Computed values

O3-type sodium thiochromite, (11-20) face, 5.3 Å thick film; r²SCAN; avg. NN distance r_NN: 2.410 Å; separation of the film's two opposite outermost atomic planes: 4.176 Å; shortest interatomic distance: 2.244 Å
HfZrO4 (hafnium zirconate) (space group Pmmn), (100) face, 7.1 Å thick film; PBE0@PBE; calculated minimum direct energy gap: 6.226 eV
Ta2NbPC2 (space group Pm); r²SCAN; unit-cell edge length a: 5.532 Å; b: 3.035 Å; c-axis length: 5.640 Å; calculated density: 10.13 g/cc; avg. NN distance r_NN: 2.198 Å; mean interatomic distance between phosphorus and its 5 nearest neighbouring atoms: 2.513 Å
In4SSe3 (space group Cm), freestanding sheet, 2-layer stack; PET-OMAD-S+D3(BJ) (machine-learned potential); cleaving energy: 0.51 J/m^2
Ga2InO6Sc (space group P-3m1), Ge replacing Ga, 1 of 6 replaced; PBEsol; substitution energy E_sub: 1.72 eV
GaMgNi2 (space group Fm-3m), (110) face, 8.3 Å thick film; r²SCAN; E_surf: 1.30 J/m^2
Ruddlesden-Popper Ba2PbO4 (space group I4/mmm); PBEsol; calculated band gap: 1.21 eV [experiment: band gap = 1.7 eV (tetragonal, powder)]
Ga3Se2S (space group Cm); HSE06@PBE; calculated minimum direct energy gap: 1.762 eV